DFT results

vdW-DF3-opt2 gives rock salt InSe (biaxially strained by +2.25% in the (001) plane, cell otherwise fixed) (remark: without LO-TO splitting) a highest zone-center phonon frequency of 99 cm⁻¹. Experimentally, unstrained InSe (gamma (layered), R3m) has a highest zone-centre phonon of 227 cm⁻¹ (Raman).